Sr2BN2Cl (space group R-3m, No. 166)
functional: BEEF-vdW
K_0: 44 GPa

Na4In2PSb (space group Amm2)
functional: DFT (LDA)
remark: doubtful: it includes the strain energy of another functional's geometry
formation enthalpy: -0.2 eV/atom

ZrTi2Pd (space group P4/mmm, No. 123)
functional: EAM (force field)
remark: doubtful: it relaxed to a cell whose proportions differ from the given one's by over 8%
average volume per atom: 19 A^3/atom

Ti5MoSb2 (space group P-4m2)
functional: hybrid DFT (HSE06)
average volume per atom: 17 A^3/atom

RbKSeS (space group P3m1)
functional: PET-MAD-S 1.6 (machine-learned potential)
G_VRH: 10.72 GPa
Young's modulus E in the Hill approximation: 26.69 GPa
elastic constant C11: 35.48 GPa
elastic constant C12: 17.20 GPa
elastic constant C13: 6.48 GPa
elastic constant C33: 29.29 GPa

Na2Ag2ThS4 (space group C2/m)
functional: mTASK
direction-averaged hole mass m_h (harmonic mean): 1.131 mₑ

Y2RuSi (space group Amm2, No. 38)
functional: DFT-PBEsol
DOS near E_F (about ±0.2 eV): 0.622 states/eV per atom
average electron speed at the Fermi level: 3.009 10⁵ m/s
G_VRH: 33.05 GPa
Young's modulus E in the Hill approximation: 88.48 GPa
ν_VRH: 0.339
polycrystalline longitudinal sound velocity: 4.745 km/s

V2Ru3Zn (space group P4/mmm)
functional: HSE12
G_VRH: 137.0 GPa
Young's modulus E in the Hill approximation: 348.2 GPa
elastic constant C11: 458.7 GPa
elastic constant C12: 196.6 GPa
elastic constant C13: 153.2 GPa
elastic constant C33: 376.1 GPa

KPN2 (space group Fd-3m, No. 227)
functional: DFT (r2SCAN)
electron effective mass: 0.48 mₑ

Ga4Te5Se (space group Cm, No. 8)
functional: DFT (LDA)
remark: doubtful: the cell and its end members may not have kept one structure
mixing energy relative to Ga2Se3 and Ga2Te3 in the C2/m structure: 15.08 meV per atom

Sc2GeS4 (space group R-3m, No. 166)
functional: HSE06+D3(BJ)
lowest zone-center optical phonon frequency (negative if imaginary): -50.60 cm⁻¹

Ti3Ir2CoAl3 (space group P-62m, No. 189)
functional: HISS
DOS near E_F (about ±0.2 eV): 0.336 states/eV per atom
DOS spin polarization near E_F: 34.35 %
maximum local spin moment: 1.205 μB

Nb2CN (space group P3m1)
functional: hybrid DFT (HSE06)
average volume per atom: 13 A^3/atom

H4NI (space group P4/nmm, No. 129)
functional: DFT (LDA)
remark: without LO-TO splitting
highest optical phonon frequency at Γ: 3009 cm⁻¹

BaAgO2 (space group P4/mmm, No. 123)
functional: hybrid DFT (HSE06)
DOS near E_F (about ±0.2 eV): 0.125 states/eV per atom

CdAlBiTe (space group R3m, No. 160)
functional: DFT (LDA)
average volume per atom: 32 A^3/atom

ZnCd4SeTe4 (space group Imm2, No. 44)
functional: PET-OMat-S (machine-learned potential)
lowest zone-center optical phonon frequency (negative if imaginary): 30.18 cm⁻¹

ZrSiO4 (space group P6_3mc, No. 186)
functional: DFT (r2SCAN)
theoretical density: 2.172 g/cm3
⟨d_NN⟩: 1.676 Å
unit-cell parameter a: 5.837 Å
lattice constant c: 9.501 Å
mean Zr-site bond distance (CN = 4): 1.949 Å
lab value: ZrSiO4 (phase not stated): density 4.6 g/cm³ (tetragonal)

Ga2Al3N5 (space group R3m, No. 160), -3.6% biaxial (0001) strain at constant perpendicular cell length
functional: PET-OMAD-S (machine-learned potential)
elastic strain energy: 45.69 meV per atom
average of the two in-plane principal stresses (tension taken as positive): -20.26 GPa

Ag3PS4 (space group Pmn2_1, No. 31)
functional: hybrid DFT (HSE06)
average volume per atom: 22 A^3/atom
lab value: volume 21.32 Å³/atom (diffraction)

Zr4GeSi (space group I422, No. 97), ε_biax = -4.5% in the (100) plane
functional: hybrid DFT (HSE06)
remark: without LO-TO splitting
highest optical phonon frequency at Γ: 359 cm⁻¹

Ta4GeSi7 (space group P4mm, No. 99)
functional: DFT (r2SCAN)
formation enthalpy: -0.3 eV/atom

Rb3CuI2 (space group Immm, No. 71), +1.5% biaxial (001) strain at constant perpendicular cell length
functional: SG4
elastic strain energy: 1.163 meV per atom
average of the two in-plane principal stresses (tension taken as positive): 0.276 GPa

LaYSbSe (space group P2/m, No. 10)
functional: DFT (LDA)
average volume per atom: 28 A^3/atom